PET-OMat-S (machine-learned potential) predicts that CuPt-ordered In$_{0.5}$Ga$_{0.5}$Sb (11$\bar{2}$0) (No. 160) (4.4 Å film) has a surface energy of 0.32 J/m².
GGA-PBE predicts that rhombohedral ordered ZnS$_{0.5}$Se$_{0.5}$ (11$\bar{2}$0) (No. 160) (7.8 Å film) has an electron affinity of 3.59 eV.
r²SCAN gives a neutral C interstitial defect (C$_{i}$) in cubic Rh$_{2}$Ba (No. 227) (24-atom cell) a density of states within about 0.4 eV of the Fermi level of 1.004 states/eV per atom.
GGA-PBEsol gives orthorhombic Ta$_{2}$NbHf$_{2}$C$_{5}$ (No. 44) a computed band gap of 0.00 eV.
GGA-PBE gives triclinic Li$_{8}$SeS$_{3}$O$_{16}$ (No. 1) (remark: doubtful: it includes the strain energy of another functional's geometry) an energy of mixing from Li2SO4 and Li2SeO4 in the P21/c structure of 2.049 meV/atom.
HSE06 gives orthorhombic ordered Hf$_{0.5}$Ti$_{0.5}$O$_{2}$ (100) (No. 31) (7.8 Å film) a computed smallest direct gap of 5.553 eV.
SevenNet-0 (machine-learned potential) gives neutral Cd on the Sc site (Cd$_{Sc}$) in rhombohedral AlCdScO$_{4}$ (No. 160) (28-atom cell, from the pure elements) a formation energy of 7.24 eV.
PBE+D4 predicts that a sheet of AlCl₃ (aluminium trichloride) (C2/m, no. 12) (2 layers thick) has a computed smallest direct gap of 5.321 eV.
r²SCAN predicts that orthorhombic GeSi$_{5}$ (No. 44) has a lattice constant a of 3.872 Å, a lattice constant b of 11.61 Å and a lattice constant c of 5.471 Å.
As measured, CaSi (Cmcm) has a volume of 24.22 Å³/atom (diffraction). PET-OMAD-S (machine-learned potential) gives CrB-type CaSi (Cmcm) a volume of 23.0 Å³ per atom.
rev-vdW-DF2 gives a sheet of orthorhombic GeS (No. 62) (2 layers) a mean electron effective mass of 1.33 electron masses.
Measurements on undoped Si (diamond structure, Fd-3m) find a band gap of 1.1 eV (0 K). GGA-PBEsol predicts that a substitutional Sn atom (Sn$_{Si}$) (site 2 of 4) in triclinic Si (No. 2) (1 in 32) has a computed widest gap near the Fermi level of 0.283 eV and a computed gap between filled and empty levels of 0.283 eV.
optB88-vdW gives a sheet of WMoSe4 (Pmma) (2 layers) a hole mass (harmonic mean over directions) of 1.314 m_e.
GGA-PBEsol gives the neutral Mg vacancy (V$_{Mg}$) (site 1 of 2) in monoclinic Zn$_{2}$MgO$_{3}$ (No. 8) (36-atom cell) (remark: doubtful: the moment doesn't fit the electron count, so bands are partly filled on this k-mesh) a net spin moment of the cell of 1.887 μB and a largest spin moment on one atom of 0.217 μB.
PET-OMat-S (machine-learned potential) predicts that orthorhombic TiHfN (100) (No. 65) (3.5 Å film) has a surface energy of 2.07 J/m².
r²SCAN gives B20 NiSi a density of states within about 0.4 eV of the Fermi level of 0.329 states/eV per atom.